Within DFT-PBE, YInSc₂Al₂N₆ [C2, no. 5] (remark: doubtful) is found to have an electron effective mass m* of 0.52 m_e.
ordered Hf₀.₅Zr₀.₅N [P4/mmm, no. 123] was studied in SevenNet-0 (machine-learned potential), where its average volume per atom equals 12.0 Å3/atom.
Within DFT (LDA), a neutral vacancy on the P sublattice in SnP₃ [R3̄m, no. 166] (32 atoms per supercell) is found to have an electronic density of states near the Fermi level (within about 0.4 eV) of 0.238 states/eV per atom.
Within DFT-PBEsol, Pd₆GeSi₂ [P6̄2m, no. 189] is found to have an electronic density of states near the Fermi level (within about 0.2 eV) of 0.225 states/eV per atom.
Within DFT (LDA), a sheet of C [R-3m] (5 layers) is found to have a WF of 4.64 eV. In the lab, C (graphene, P63/mmc) shows a work function of 4.34 eV (monolayer, film).
Within PET-OMat-S (machine-learned potential), B₆N₃As₂P [P31m, no. 157] is found to have an isotropic aggregate VP of 9.037 km/s, a S-wave velocity of the polycrystalline material of 5.264 km/s and a Debye characteristic temperature from elastic data of 820.6 K.
A sheet of PbSiCSn [Pmm2] (2 layers) was studied in vdW-DF-cx (remark: doubtful), where its WF equals 4.29 eV.
ordered HgTe₀.₂₅Se₀.₇₅ [P4̄3m, no. 215] was studied in DFT-PBE, where its Γ-point frequency of the computational cell's topmost phonon branch equals 147.9 cm^-1 and its ΔH_mix relative to HgTe (F4̄3m) and HgSe (F4̄3m) equals 7.810 meV per atom.